Computed values

## cubic PtSiS (P2<sub>1</sub>3, No. 198), temperature: 300
Boltzmann equation in the hybrid HSE06 results
mean lattice thermal conductivity at 300 K by the Boltzmann equation in HSE06: 46.90 W/(m K)
lattice thermal conductivity in its worst direction at 300 K by the Boltzmann equation in HSE06: 46.90 W/(m K)
ratio of the best direction's lattice thermal conductivity to the worst's at 300 K by the Boltzmann equation in HSE06: 1.00
mean width of the phonons, as a share of their frequency, at 300 K by the Boltzmann equation in HSE06: 0.20 %
share of the lattice thermal conductivity that is tunnelling between modes at 300 K by the Boltzmann equation in HSE06: 0.12 %

## orthorhombic SiPS (Pnma, No. 62), temperature: 300
Boltzmann equation in the hybrid HSE06 results
mean lattice thermal conductivity at 300 K by the Boltzmann equation in HSE06: 20.20 W/(m K)
lattice thermal conductivity in HSE06 at 300 K in the worst direction: 6.48 W/(m K)
ratio of the lattice thermal conductivity in HSE06 at 300 K in the best direction to that in the worst: 6.9
mean width of the phonons, as a share of their frequency, in HSE06 at 300 K: 0.5 %
share of the lattice thermal conductivity that is tunnelling between modes at 300 K by the Boltzmann equation in HSE06: 0.72 %

## tetragonal La<sub>3</sub>BiThO<sub>4</sub>Te (P4/nmm, No. 129), temperature: 300
Boltzmann equation in the hybrid HSE06 results
mean lattice thermal conductivity at 300 K by the Boltzmann equation in HSE06: 5.55 W/(m K)
lattice thermal conductivity in its worst direction at 300 K by the Boltzmann equation in HSE06: 1.88 W/(m K)
ratio of the best direction's lattice thermal conductivity to the worst's at 300 K by the Boltzmann equation in HSE06: 3.93
mean width of the phonons, as a share of their frequency, at 300 K by the Boltzmann equation in HSE06: 1.78 %
share of the lattice thermal conductivity that is tunnelling between modes at 300 K by the Boltzmann equation in HSE06: 3.69 %

## tetragonal MgNiMnF<sub>6</sub> (P4<sub>2</sub>nm, No. 102), temperature: 300
Boltzmann equation in the hybrid HSE06 results
remark: without scattering by spins
mean lattice thermal conductivity at 300 K by the Boltzmann equation in HSE06: 7.99 W/(m K)
lattice thermal conductivity in its worst direction at 300 K by the Boltzmann equation in HSE06: 7.40 W/(m K)
ratio of the best direction's lattice thermal conductivity to the worst's at 300 K by the Boltzmann equation in HSE06: 1.24

## monoclinic Mg<sub>3</sub>VO<sub>4</sub> (P2/c, No. 13), temperature: 300, grain: 20
Boltzmann equation in the hybrid HSE06 results
remark: without scattering by spins
mean lattice thermal conductivity at 300 K by the Boltzmann equation in HSE06: 22.87 W/(m K)
lattice thermal conductivity in its worst direction at 300 K by the Boltzmann equation in HSE06: 19.69 W/(m K)
ratio of the best direction's lattice thermal conductivity to the worst's at 300 K by the Boltzmann equation in HSE06: 1.30
mean lattice thermal conductivity in HSE06 at 300 K in grains of 20 nm: 8.3 W/(m K)

## tetragonal ordered In<sub>0.2</sub>Ga<sub>0.8</sub>N (I-4m2, No. 119), temperature: 300
Boltzmann equation in the hybrid HSE06 results
mean lattice thermal conductivity at 300 K by the Boltzmann equation in HSE06: 94.03 W/(m K)
lattice thermal conductivity in its worst direction at 300 K by the Boltzmann equation in HSE06: 59.13 W/(m K)
ratio of the best direction's lattice thermal conductivity to the worst's at 300 K by the Boltzmann equation in HSE06: 1.89
mean width of the phonons, as a share of their frequency, at 300 K by the Boltzmann equation in HSE06: 0.20 %
share of the lattice thermal conductivity that is tunnelling between modes at 300 K by the Boltzmann equation in HSE06: 0.00 %
experiment: In0.2Ga0.8N (alloy, P63mc): thermal conductivity = 4.7 W/(m K) (film, doped, 125 nm, along c, 295 K, time-domain thermoreflectance)

## monoclinic Al<sub>4</sub>Ge<sub>3</sub>O<sub>12</sub> (C2/m, No. 12), temperature: 300
Boltzmann equation in the hybrid HSE06 results
mean lattice thermal conductivity at 300 K by the Boltzmann equation in HSE06: 22.88 W/(m K)
lattice thermal conductivity in its worst direction at 300 K by the Boltzmann equation in HSE06: 13.91 W/(m K)
ratio of the best direction's lattice thermal conductivity to the worst's at 300 K by the Boltzmann equation in HSE06: 2.62
mean width of the phonons, as a share of their frequency, at 300 K by the Boltzmann equation in HSE06: 0.86 %
share of the lattice thermal conductivity that is tunnelling between modes at 300 K by the Boltzmann equation in HSE06: 2.44 %

## tetragonal SrSe<sub>3</sub> (P-42<sub>1</sub>m, No. 113), temperature: 300
Boltzmann equation in the hybrid HSE06 results
mean lattice thermal conductivity at 300 K by the Boltzmann equation in HSE06: 0.81 W/(m K)
lattice thermal conductivity in its worst direction at 300 K by the Boltzmann equation in HSE06: 0.79 W/(m K)
ratio of the best direction's lattice thermal conductivity to the worst's at 300 K by the Boltzmann equation in HSE06: 1.04
mean width of the phonons, as a share of their frequency, at 300 K by the Boltzmann equation in HSE06: 4.48 %
share of the lattice thermal conductivity that is tunnelling between modes at 300 K by the Boltzmann equation in HSE06: 15.63 %